DFT results

formula & space group & system & theory & result & experiment \\
\hline
C6H18AlCl3N2 & Pnma & +2% uniaxial strain along [100] & HSE06+D3 & a 9.625 Å; lattice parameter b 9.808 Å; c-axis lattice parameter 12.76 Å; theoretical density 1.387 g/cm³; nearest-neighbor distance averaged over all atoms 1.259 Å; minimum first-shell distance around Al 2.167 Å & C6H18AlCl3N2 (Pnma): a = 9.645, b = 9.994, c = 12.918 Å (203 K, diffraction, on the paper's own axes) \\
FeGe2SeTe2 & C2/m & - & PBEsol & a 6.976 Å; lattice parameter b 11.78 Å; c-axis lattice parameter 6.950 Å; theoretical density 6.636 g/cm³; interaxial angle β in the conventional cell 110.3 ° & - \\
Pb3STeSe & C2/m & biaxial ε_∥ = -1.2%, (100) plane & HSE06 & a 23.06 Å; lattice parameter b 4.345 Å; c-axis lattice parameter 7.535 Å; theoretical density 8.008 g/cm³; nearest-neighbor distance averaged over all atoms 3.060 Å; minimum first-shell distance around Pb 2.984 Å & - \\
monoclinic Ni$_{5}$Pd$_{2}$Fe$_{2}$ & C2/m, No. 12 & +1.5% (010) biaxial strain & PBEsol & a 10.92 Å; lattice parameter b 3.500 Å; c-axis lattice parameter 5.827 Å; theoretical density 9.704 g/cm³; nearest-neighbor distance averaged over all atoms 2.471 Å; minimum first-shell distance around Fe 2.426 Å & - \\
YFeB & P4/nmm & at 16 GPa & PBEsol & a 3.469 Å; c-axis lattice parameter 6.328 Å; theoretical density 6.785 g/cm³; nearest-neighbor distance averaged over all atoms 2.243 Å; minimum first-shell distance around B 2.033 Å; first-shell B bond distance (max.) 2.033 Å & - \\
Ga3Al5As3Sb5 & R3m & - & r²SCAN & a 4.232 Å; c-axis lattice parameter 82.89 Å; theoretical density 4.563 g/cm³; nearest-neighbor distance averaged over all atoms 2.553 Å & - \\
MgPb3S4 & C2/m & +2% biaxial strain in the (001) plane & HSE06 & a 13.84 Å; lattice parameter b 4.159 Å; c-axis lattice parameter 7.094 Å; theoretical density 6.404 g/cm³; nearest-neighbor distance averaged over all atoms 2.724 Å; minimum first-shell distance around Mg 2.611 Å & - \\
rhombohedral ZnHg$_{2}$PbTe$_{4}$ & R3m, No. 160 & - & HSE06 & a 4.570 Å; c-axis lattice parameter 48.29 Å; theoretical density 6.755 g/cm³; nearest-neighbor distance averaged over all atoms 2.821 Å & - \\